B6Ca (space group Pm-3m) | vdW-DF-cx | polycrystalline shear modulus G 82.3 GPa | Young's modulus of a randomly oriented polycrystal 209 GPa | Poisson's ratio (polycrystalline average) 0.268 | elastic tensor component C11 435 GPa | elastic tensor component C12 7.9 GPa | elastic tensor component C13 7.9 GPa; vs observed: Young's modulus = 451.11 GPa (293 K)
monazite-type CrO4Pb | revPBE (remark: it relaxed far from the starting structure) | B0 19 GPa; vs observed: bulk modulus = 57 GPa (powder, 295 K, X-ray diffraction in a diamond cell)